Computed values

According to PBEsol, In10PN in P2/m, #10 (at the lattice parameters of Y10PN) (remark: without LO-TO splitting) has a highest-frequency Γ mode without LO–TO splitting of 308 cm^-1.
According to vdW-DF3-opt2, wurtzite indium arsenide (remark: without LO-TO splitting) has a highest-frequency Γ mode without LO–TO splitting of 206 cm^-1. In the lab, InAs (P63mc) shows a highest zone-centre phonon of 217.2 cm⁻¹ (nanostructure, 78 K, Raman scattering).
According to PBEsol, magnesium orthostannate in Cmc2_1, #36 (remark: without LO-TO splitting) has a highest-frequency Γ mode without LO–TO splitting of 678 cm^-1.
According to r2SCAN, NaFeI4 in I-4 (remark: not the ground state; without LO-TO splitting) has a highest-frequency Γ mode without LO–TO splitting of 237 cm^-1.
At the optB88-vdW level, niobium in Fddd, #70 (remark: without LO-TO splitting) shows a highest-frequency Γ mode without LO–TO splitting of 221 cm^-1.
At the r2SCAN level, the Sc-Ag-Al compound Sc2AgAl in P4/mmm, #123 (remark: without LO-TO splitting) shows a highest-frequency Γ mode without LO–TO splitting of 281 cm^-1.
According to BLYP, gallium antimonide (remark: without LO-TO splitting) has a highest-frequency Γ mode without LO–TO splitting of 193 cm^-1. Experimentally, it has a highest zone-centre phonon of 226 cm⁻¹ (by Raman scattering, on a bulk sample).
At the PET-OMAD-S (machine-learned potential) level, Y3GaSe2 (yttrium gallium selenide) in Immm, #71 (+2% biaxial strain parallel to (001), zero out-of-plane strain) (remark: without LO-TO splitting) shows a highest-frequency Γ mode without LO–TO splitting of 193 cm^-1.
According to rVV10, tetraarsenic triselenide in Pnma, #62 (remark: without LO-TO splitting) has a highest-frequency Γ mode without LO–TO splitting of 250 cm^-1.
According to HSE06, the Pd-Au compound Pd3Au in I4/mmm, #139 (P = 2 GPa) (remark: without LO-TO splitting) has a highest-frequency Γ mode without LO–TO splitting of 201 cm^-1.
According to PET-OMAD-S (machine-learned potential), Pd4Zn2CdSn in P4/mmm (remark: doubtful: it relaxed to a cell whose proportions differ from the given one's by over 8%; without LO-TO splitting) has a highest-frequency Γ mode without LO–TO splitting of 197 cm^-1.
According to PET-MAD-S 1.6+D3(BJ) (machine-learned potential), Ga3BSb4 in P-4m2, #115 (remark: without LO-TO splitting) has a highest-frequency Γ mode without LO–TO splitting of 506 cm^-1.